Crystal & Symmetry & Case & Method & Remark & Result & measured \\
\hline
TlScO2 & R-3m & - & HSE06 & - & calculated band-gap energy 1.46 eV & - \\
lead dioxide (PbO2) & P-3m1 & - & r2SCAN & - & formation enthalpy -0.82 eV/atom & PbO2 (tetragonal, P42/mnm): formation enthalpy = -277.4 kJ/mol (298 K) \\
ZnIr2Se4 & P-3m1 & - & r2SCAN & - & volume 22.2 Å^3/atom & - \\
β-thorium diarsenide & - & (001) facet & RPBE & - & ΔE_H (RPBE) -0.23 eV; DFT-RPBE CO adsorption energy -0.35 eV; RPBE adsorption energy of H relative to that of CO 0.12 eV & - \\
BAs, doped with 10^19 cm⁻³ Be, grown at 900 °C with anion share 0.4 & - & - & VASP (PBEsol) & in holes, at the solubility limit & log10 doping limit (cm⁻³) 19.87 & - \\
KLuSnO4 & Pnma & H_i center & the study of a defect (r2SCAN+rVV10, against HSE06's band edges) & - & energy of formation of the defect with the Fermi energy at the gap centre, in the growth limit that favours it -0.18 eV; E_f(H_i⁺) at the VBM referenced to H2(g) -2.01 eV & - \\
magnesium orthovanadate (Mg3V2O8) & R-3m & - & r2SCAN & - & volume 10.9 Å^3/atom & - \\
TmNi4Au & F-43m & (111) facet & RPBE & - & DFT-RPBE adsorption energy E_ad of molecularly adsorbed CO -1.82 eV & - \\
delafossite copper scandium oxide & R-3m & (01-12) facet & r2SCAN & - & E_vac − E_VBM 4.75 eV & - \\
SrSn & Cmcm & - & PBE & - & volume 35.3 Å^3/atom & volume = 34.25 Å³/atom (diffraction) \\
Ge: the Ge(001) surface with 1 O, 2 P and 2 H added, structure 208d7e & - & - & our DFT code (PBEsol) & - & energy referenced to the starting point -2.18 eV & - \\
SnSe, doped with 10^19.5 cm⁻³ Na, grown at 500 °C with anion share 1 & - & - & HSE (33% exact exchange) defect energies in mass action & - & log₁₀(p/cm⁻³) 19.52; dopant supersaturation -0.0349 eV & - \\
STO (SrTiO3) & R3c & - & r2SCAN & - & density 5.10 g/cm³; ΔE vs. competing phases -47 meV/atom; cohesive energy per atom 6.45 eV/atom & SrTiO3 (Pm-3m): density = 5.123 g/cm³ (298 K) \\
Ba2BiAlO6 & Fm-3m & - & r2SCAN+rVV10 & - & volume 13.3 Å^3/atom & - \\
Ga-doped (10^20.1 cm⁻³) GeSi with x_Si = 10% and a growth temperature of 650 °C & - & - & VASP (PBEsol) & in holes, at the solubility limit & log10 doping limit (cm⁻³) 20.77 & - \\
Cu2GaAl2 & P-3m1 & (01-11) facet & r2SCAN & - & E_vac − E_F 4.24 eV & - \\
Cs2Li3TlO4 & Ibam & - & r2SCAN & - & formation enthalpy -1.50 eV/atom & - \\
Ti2Ir & I4/mmm & (103) facet & PBE & - & E_vac − E_F 4.41 eV & - \\
2H-cadmium iodide & - & - & r2SCAN+D4 & - & formation enthalpy -0.72 eV/atom & formation enthalpy = -48 kcal/mol (CdI2 type, 298 K) \\
Cu: the Cu(111) surface with 1 O and 1 Si added, structure f64cc2 & - & - & our DFT code (PBEsol) & - & energy referenced to the starting point 0.04 eV & - \\
H2N–Si–CH2–Si(NH)(O)–F dimers at +1.5% strain & - & - & PBE & - & strain and steric energy penalty 0.87 eV per dimer; electron removal energy 4.23 eV & - \\
Dy5Pd2Tl & I4/mcm & - & r2SCAN & 4f moments left out; the magnetic order is undecided & largest site-resolved magnetic moment 0.05 μB; saturation magnetisation μ_0M_s 0.04 T; magnitude of the spin polarization at the Fermi level 2 % & - \\
PtTeS & P3m1 & orbitals: Pt S Te & r2SCAN+D4 & - & E_exfol 31.3 meV Å⁻²; Pt s contribution to the monolayer valence band maximum 0.0 %; Pt d-orbital contribution to the VBM of an isolated layer 13 %; S s contribution to the monolayer valence band maximum 0.0 %; S p-orbital character of the VBM in the freestanding monolayer 61 %; Te s contribution to the monolayer valence band maximum 0.0 % & - \\
protactinium pentoxide (Pa2O5) & C2/c & (111) facet & PBE & - & surface energy 0.59 J/m2 & - \\
PbGeS3 & P2_1/c & - & r2SCAN+rVV10 & - & volume 24.9 Å^3/atom & - \\
solid solution of 5 mol% SnO2 in GeO2, Al-doped at a level of 10^16 cm⁻³, grown under hydrogen (10^0 bar, 800 °C, anion share 1) and thermally annealed at 800 °C & - & - & VASP (PBEsol) & hydrogen from H2 or its compound with the anion, whichever gives it the lower chemical potential & Fermi level position at room temperature 0.217 eV; acceptor ionization energy 0.114 eV; base-10 logarithm of the equilibrium solubility in cm⁻³ 20.53; dopant supersaturation -1.62 eV & - \\
Na2SnS3 & C2/m & - & r2SCAN & - & net magnetization 0.00 Bohr magnetons per atom & - \\
Ho2PtZn & Fm-3m & - & r2SCAN & 4f moments left out & net magnetization 0.00 Bohr magnetons per atom & - \\
WGe2 & I4/mmm & - & r2SCAN & - & volume 15.1 Å^3/atom & - \\
Y2MgOs & Fm-3m & - & r2SCAN+rVV10 & - & net magnetization 0.00 Bohr magnetons per atom & - \\
Ir3Zn & I4/mmm & - & r2SCAN, with faces that a learned potential relaxed and DFT didn't & - & E_f (5 nm NP, from slabs relaxed by MLIP, not DFT) 0.218 eV/atom & - \\
Ir3In2Ga2 & P4/mmm & - & r2SCAN & - & net magnetization 0.00 Bohr magnetons per atom & - \\